LDA (VWN) run on LuScTe2BrCl [Pmm2], ε_biax = +3% in the (001) plane, all other strains zero finished: calculated direct band gap = 1.041 eV
PET-OMat-S+D3(BJ) (machine-learned potential) run on CuPt-ordered InAlP2 [R3m], -2% biaxial strain in the (0001) plane finished: atomic volume = 22 A^3/atom
HISS+SOC run on beta-RbCuC2 finished: atomic volume = 25 A^3/atom; vs lab value: volume = 24.47 Å³/atom (diffraction)
SCAN run on ordered Hf0.5Ti0.5PdW [Imm2], ε_[010] = +1.5%, uniaxial finished: near-Fermi-level density of states (DOS, window half-width ≈ 0.2 eV) = 1.021 states/eV per atom
r²SCAN run on LaCoIrGe2 [I-4m2] finished: wavenumber of the lowest-lying optical phonon at the Brillouin zone centre (negative if imaginary) = 112.0 cm-1
PBE0 run on LuZn2SbSO5 [P1] finished: calculated direct band gap = 3.452 eV
r²SCAN run on KTlCd2F4Cl2 [I4mm], at 1 GPa finished: lattice constant a = 6.184 Å, unit-cell edge length c = 10.72 Å, crystal density = 4.984 g/cm3, ⟨dNN⟩ = 2.386 Å, mean distance d_avg of the 4 nearest atoms from the K site = 2.711 Å
r²SCAN run on LaScNiCu [Amm2], at the lattice parameters of LaYNiCu finished: near-Fermi-level density of states (DOS, window half-width ≈ 0.2 eV) = 0.870 states/eV per atom, isotropically averaged Drude plasma energy = 3.489 eV, direction-averaged resistivity scaling figure of merit (ρ0λ) = 15.12 10⁻¹⁶ Ω m²
HSE run on YPb [Cmcm] (remark: without LO-TO splitting) finished: highest optical phonon frequency at Γ = 156 cm-1
GGA-PBEsol run on SrMg3La2 [P4/mmm] finished: wavenumber of the lowest-lying optical phonon at the Brillouin zone centre (negative if imaginary) = 70.23 cm-1, ρab (phonon-limited, 300 K) = 71.93 μΩ-cm, phonon contribution to the c-axis resistivity at 300 K = 77.26 μΩ-cm, electron-phonon interaction constant lambda = 0.486, electron MFP at 300 K = 3.325 nm
AK13 run on In2AlP2As [Cm] finished: calculated direct band gap = 2.002 eV
r²SCAN run on TaWMo2N4 [Amm2] finished: E_form = -0.6 eV/atom
GGA-PBEsol run on Hf2ZrN [Cmmm], +2.4% uniaxial strain along [010] finished: near-Fermi-level density of states (DOS, window half-width ≈ 0.2 eV) = 0.467 states/eV per atom, Fermi-surface average of vF = 3.797 10⁵ m/s, E_strained − E_unstrained = 5.915 meV per atom, longitudinal stress in uniaxial tension (+) or compression (−) = 4.576 GPa
GGA-PBEsol run on MgSnO3 (magnesium metastannate) [R-3c] finished: E_form = -2.1 eV/atom
r²SCAN run on ordered Hf0.5Ti1.5TaN3 [P-6m2] finished: resistivity ρ at 300 K = 67 μΩ-cm
PET-MAD-S 1.6 (machine-learned potential) run on NaLiTiF6 [P312] finished: B0 = 56 GPa
BLYP run on AgSbSe2 [Pnma] (remark: doubtful: it includes the strain energy of another functional's geometry) finished: E_form = -0.1 eV/atom; vs lab value: AgSbSe2 (Fm-3m): formation enthalpy = -91 kJ/mol (298 K, EMF)
GGA-PBEsol run on PtNi4Al5 [P4/mmm] finished: wavenumber of the lowest-lying optical phonon at the Brillouin zone centre (negative if imaginary) = 69.91 cm-1, ρab (phonon-limited, 300 K) = 9.906 μΩ-cm, phonon contribution to the c-axis resistivity at 300 K = 14.18 μΩ-cm, electron-phonon interaction constant lambda = 0.576, electron MFP at 300 K = 11.98 nm
r2SCAN+SOC run on Hf2Ti3VIn2C2 [Fmmm] finished: near-Fermi-level density of states (DOS, window half-width ≈ 0.4 eV) = 0.728 states/eV per atom
RS-DDH run on Ca2LaNbO6 [R3] finished: calculated direct band gap = 6.108 eV
r²SCAN run on Ni6Ga4AlTl [I4/mmm] (remark: without LO-TO splitting) finished: highest optical phonon frequency at Γ = 249 cm-1
HSE run on Ga2Al2N3P [Cmm2], +0.5% biaxial strain in the (001) plane finished: calculated Eg = 0.9 eV
WC run on Fe2P2O7 (iron(II) diphosphate) [C2/m] finished: maximum atom-resolved spin moment = 3.510 Bohr magnetons
HSE run on L10 NiFe [P4/mmm], shear strain of +1.2% between the [001] and [100] directions (remark: doubtful: it relaxed to a cell whose proportions differ from the given one's by over 8%) finished: calculated Eg = 0.0 eV
LAK run on Ni3O8 [R-3] (remark: not the ground state) finished: magnetic moment per atom = 0.4 μB/atom
r²SCAN run on MnCu4In [F-43m], ε_[110] = +2%, uniaxial finished: near-Fermi-level density of states (DOS, window half-width ≈ 0.2 eV) = 0.323 states/eV per atom, spin polarisation in the vicinity of the Fermi level = 23.98 %, maximum atom-resolved spin moment = 4.302 Bohr magnetons, E_strained − E_unstrained = 2.187 meV per atom, longitudinal stress in uniaxial tension (+) or compression (−) = 2.647 GPa; vs lab value: unstrained MnCu4In (P63mc): ordered moment = 4.5 μB (for Mn, at 22 K, by neutron diffraction)
PET-OMat-S (machine-learned potential) run on Ta3Cr2 [R-3m] finished: E_form = 0.0 eV/atom
GGA-PBEsol run on NaAgTe [F-43m] finished: wavenumber of the lowest-lying optical phonon at the Brillouin zone centre (negative if imaginary) = 76.75 cm-1
r²SCAN run on Ta2SiC [Imm2], at the lattice parameters of W2SiC finished: ⟨dNN⟩ = 2.298 Å, mean distance d_avg of the 2 nearest atoms from the Ta site = 2.239 Å
HISS run on ZrTaSi2 [P21/m] finished: near-Fermi-level density of states (DOS, window half-width ≈ 0.2 eV) = 0.341 states/eV per atom
GFN1-xTB (tight binding) run on ZrTi2Se6 [R-3], ε_biax = +4.5% in the (0001) plane, all other strains zero (remark: doubtful: it relaxed to a cell whose proportions differ from the given one's by over 8%; without LO-TO splitting) finished: highest optical phonon frequency at Γ = 210 cm-1
GGA-PBEsol run on Ta3Mo3Al2C4 [P-3m1] finished: near-Fermi-level density of states (DOS, window half-width ≈ 0.4 eV) = 0.463 states/eV per atom, shear modulus (VRH average) = 141.9 GPa, E_VRH = 354.3 GPa, elastic stiffness c11 = 419.1 GPa, elastic stiffness c12 = 144.2 GPa, elastic stiffness c13 = 152.1 GPa